Simulation summary

Formula  Symmetry  Functional  Remark  Calculated electronic band gap [eV]  expt.
PdS2 (palladium disulfide)  Pbca, No. 61  vdW-DF-C09  doubtful: it relaxed to a cell whose proportions differ from the given one's by over 8%  0.00  band gap 0.7 eV